When unstrained TiO2 (rutile, P42/mnm) is measured, the band gap is 3.0 eV (bulk). According to DFT-PBEsol, rutile TiO2 [P42/mnm] (+4.5% uniaxial strain along [110], other dimensions held) has a calculated VBM–CBM gap of 1.82 eV. As measured, unstrained RbBr (NaCl structure, Fm-3m) has a band gap of 7.2 eV. At the GW (G0W0@PBE) level, NaCl-type RbBr (under biaxial strain of +2% in the (001) plane) shows a calculated VBM–CBM gap of 6.67 eV. As measured, Al0.75Ga0.25N (alloy, wurtzite, P63mc) has a band gap of 5.25 eV (film, 300 K, deep-UV photoluminescence). At the r²SCAN+rVV10 level, GaAl3N4 [Pm] (Pm order with 42% unlike pairs) shows a calculated VBM–CBM gap of 4.12 eV. Measurements on InSe (R3m) find a band gap of 1.35 eV (at an unstated temperature, from exciton peaks in transmission). At the DFT-PBEsol level, CsCl-type InSe [Pm-3m] shows a calculated VBM–CBM gap of 0.00 eV. Experiment gives Zn0.6Mg0.4O (alloy, wurtzite, P63mc) an optical gap of 4.35 eV (film, 298 K, direct-gap plot, excitonic edge, barrier layer, optical transmittance). According to DFT-PBE, Mg2Zn3O5 [Cm, #8] (under biaxial strain of +1.2% in the (001) plane) has a calculated VBM–CBM gap of 1.75 eV. At the HSE06@PBE level, InGa2Al3N6 [P3m1, #156] shows a calculated VBM–CBM gap of 2.24 eV. In the lab, CaS (Fm-3m) shows a band gap of 4.4 eV (indirect). At the GW (G0W0@PBE) level, rock-salt CaS [Fm-3m] shows a calculated VBM–CBM gap of 4.00 eV. At the DFT (LDA) level, Sr2CaTi3O9 [Cmmm, #65] shows a calculated VBM–CBM gap of 1.81 eV. According to DFT-HSE06, Si2N2O [Cmc21] (at 5 GPa) has a calculated VBM–CBM gap of 6.96 eV. When ZnO (P63mc) is measured, the band gap is 3.44 eV (0 K, direct). At the DFT-r2SCAN level, BCT-ZnO shows a calculated VBM–CBM gap of 1.20 eV. Experimentally, unstrained CaO (Fm-3m) has a band gap of 7.0 eV. According to DFT-HSE06, rock-salt CaO [Fm-3m] (+3% biaxial strain in the (001) plane, other dimensions held) has a calculated VBM–CBM gap of 5.23 eV. Measurements on HfO2 (P21/c) find a band gap of 5.9 eV. At the PBE0@PBE level, HfO2 [P42/nmc, #137] shows a calculated VBM–CBM gap of 7.14 eV.